Computed values

crystal  space group  case  theory  remark  result  experiment
MnFePdNi  Pmmm, #47  -  WC  -  density of states within about 0.2 eV of the Fermi level 1.037 states/eV per atom; mean Fermi velocity 2.875 10⁵ m/s; spin polarisation near the Fermi level -55.59 %; largest spin moment on one atom 3.449 μB  -
WMoSe4  -  sheet, +1% biaxial strain in its plane  GFN1-xTB (tight binding)  -  mean electron mass 0.54 electron masses  -
bismuth oxide (Bi<sub>2</sub>O<sub>3</sub>)  Fdd2, #43  +2% biaxial strain in the (010) plane, other dimensions held  PBEsol  doubtful  longest distance from O to its first shell of neighbours 2.260 Å  -
TiAl3-type NbGa<sub>3</sub>  -  at 10 GPa  PBEsol  -  volume 14.5 Å³ per atom  NbGa3 (I4/mmm) at ambient pressure: volume = 15.65 Å³/atom (293 K, diffraction)
Ca<sub>6</sub>PAsCl<sub>6</sub>  P4/mmm, #123  -  PET-OMAD-S (machine-learned potential)  without LO-TO splitting  top optical phonon 290 cm⁻¹  -
ordered W<sub>0.5</sub>Mo<sub>0.5</sub>S<sub>2</sub>  P-6m2, #187  at 2 GPa  BLYP  -  calculated smallest direct gap 1.609 eV  W0.5Mo0.5S2 (alloy, 2H, P63/mmc) at ambient pressure: smallest direct gap = 1.94 eV (80 K, reflectance spectroscopy)
CuZn2GaS4  I-42m  -1% uniaxial strain along [001]  r²SCAN  -  hole mass (harmonic mean over directions) 0.543 m_e; energy relative to the unstrained cell 0.388 meV/atom; uniaxial stress, positive in tension -0.632 GPa  -
niobium phosphide (NbP)  I4<sub>1</sub>md, #109  +3% uniaxial strain along [001]  PBEsol  -  lowest optical phonon at the zone centre (negative if imaginary) 179.6 cm⁻¹  -
ordered In<sub>0.2</sub>Ga<sub>0.4</sub>Al<sub>0.4</sub>As  I-4m2, #119  -  PBEsol  -  lattice constant a 4.069 Å; lattice constant c 28.78 Å; density 4.759 g/cm³; mean distance to the nearest neighbour 2.477 Å; shortest distance from Ga to its first shell of neighbours 2.460 Å; longest distance from Ga to its first shell of neighbours 2.471 Å  -
VNbO<sub>4</sub>  I-4m2, #119  -  PBEsol  -  energy of formation -2.51 eV per atom  -
B1 ytterbium telluride  -  -  r²SCAN+rVV10  4f levels left out  calculated smallest direct gap 2.771 eV  -
Au<sub>4</sub>CuAl<sub>5</sub>  P-6m2, #187  -  PBEsol  -  density of states within about 0.2 eV of the Fermi level 0.397 states/eV per atom  -
InNaS  P4/mmm, #123  -  PBE  -  density of states within about 0.2 eV of the Fermi level 0.329 states/eV per atom; mean Fermi velocity 6.023 10⁵ m/s; shear modulus (Hill average) 13.40 GPa; Young's modulus (Hill average) 33.45 GPa; elastic constant C11 36.96 GPa; elastic constant C12 19.12 GPa  -
hexagonal close-packed aluminum  -  -  MACE-MPA-0 (machine-learned potential)  -  volume 16.5 Å³ per atom  Al (Fm-3m): volume = 16.41 Å³/atom (diffraction)
Ca<sub>4</sub>InBi  P4mm, #99  -  r²SCAN+rVV10  -  density of states within about 0.2 eV of the Fermi level 0.666 states/eV per atom  -
Sn<sub>2</sub>C<sub>3</sub>Si<sub>3</sub>  Cm, #8  +1.5% uniaxial strain along [001]  WC  -  density of states within about 0.2 eV of the Fermi level 0.160 states/eV per atom  -
GeBi<sub>2</sub>SeTe<sub>3</sub>  Imm2, #44  -  MS2  doubtful: the gap is so narrow that the bands may be crossed or inverted  calculated smallest direct gap 0.084 eV  -
La<sub>3</sub>Ni<sub>4</sub>Si<sub>4</sub>  Immm, #71  -0.5% biaxial strain in the (001) plane  PBE  -  density of states within about 0.4 eV of the Fermi level 0.785 states/eV per atom  -
Ba<sub>3</sub>La<sub>2</sub>Bi<sub>3</sub>  P-4m2, #115  -  MS2  -  density of states within about 0.2 eV of the Fermi level 1.183 states/eV per atom  -
BiSbSTe2  R3m  -  PBE+D3(BJ)  without LO-TO splitting  top optical phonon 203 cm⁻¹  -
SnZnS<sub>2</sub>  P-6m2, #187  -  SevenNet-l3i5 (machine-learned potential)  doubtful: it includes the strain energy of another functional's geometry  energy of formation -0.45 eV per atom  -
CoRhAl  P3m1, #156  -  LAK  -  net moment 0.66 μB per atom  -
Ni<sub>2</sub>ZnC  Fm-3m, #225  -  r²SCAN  -  energy of formation 0.86 eV per atom  -
cubic perovskite cesium manganese fluoride  -  -  PBE  -  volume 16.4 Å³ per atom  -
SrTi2Si2  P4mm  -  PBE  -  density 2.916 g/cm³; mean distance to the nearest neighbour 2.621 Å; lattice constant a 4.447 Å; lattice constant c 6.897 Å; mean distance from the Ti site to its 4 nearest neighbours 2.533 Å  -
ordered Si<sub>0.5</sub>Ge<sub>0.5</sub>  Cm, #8  +1.5% shear strain between [010] and [001]  HSE06@PBE  -  calculated smallest direct gap 1.446 eV  -
Pb<sub>2</sub>ZrTaO<sub>6</sub>  P4/mmm, #123  -  PW91  doubtful: it includes the strain energy of another functional's geometry  energy of formation -2.27 eV per atom  -
tin disulfide (SnS<sub>2</sub>)  Fd-3m, #227  -  PBEsol  -  volume 23.1 Å³ per atom  -
ordered PbZr<sub>0.5</sub>Ti<sub>0.5</sub>O<sub>3</sub>  P4mm, #99  +1.6% uniaxial strain along [100]  PET-OMat-S (machine-learned potential)  -  energy relative to the unstrained cell 1.686 meV/atom; uniaxial stress, positive in tension 2.432 GPa  -
HfPdSi<sub>2</sub>  Pmc2<sub>1</sub>, #26  -  PET-OMat-S (machine-learned potential)  -  lowest optical phonon at the zone centre (negative if imaginary) 71.06 cm⁻¹  -
Pb2Zn2SeTe3  Pmmm  -  MACE-MPA-0 (machine-learned potential)  -  energy of formation -0.25 eV per atom  -
MnP-type FeAs  Pnma  -0.75% biaxial strain in the (100) plane  PBEsol  -  net moment 0.00 μB per atom  -